First-principles data

NbF5 [C2/m] by PBEsol (remark: it relaxed far from the starting structure) -> calculated band gap 5.04 eV
alpha-Zr by vdW-DF-cx -> longitudinal sound velocity 4.63 km/s, S-wave velocity VS 2.22 km/s, Debye temperature TD 262 K [measured: longitudinal speed of sound = 4700 m/s, transverse speed of sound = 2.403 km/s (polycrystal, 298 K, ultrasonic), Debye temperature = 290 K (calorimetric, limit T to 0 K)]
defect chalcopyrite HgGa2S4 [I-4] by r²SCAN0 -> calculated min. direct gap 3.63 eV [measured: smallest direct gap = 2.85 eV (single crystal, 300 K, approximate, onset of direct transitions, Schottky barrier photosensitivity spectrum)]
tetragonal CsAuI3 perovskite [I4/mmm] by rVV10 -> V/N 41.8 A^3/atom [measured: volume = 41.49 Å³/atom (297 K, diffraction)]
B2 RuGa [Pm-3m] by PBEsol -> unit cell dimension a 2.991 Å [measured: a = 3.01 Å (CsCl type)]
LaAu2Ge2 [I4/mmm] by PBE0 -> Debye temperature TD 245 K
Cs2CuNbSe4 [Fddd] by r²SCAN+D4 -> V/N 33.7 A^3/atom [measured: volume = 33.39 Å³/atom (293 K, diffraction)]
monoclinic ZnWO4 by PBE0 -> V/N 11.0 A^3/atom [measured: volume = 11.03 Å³/atom (diffraction)]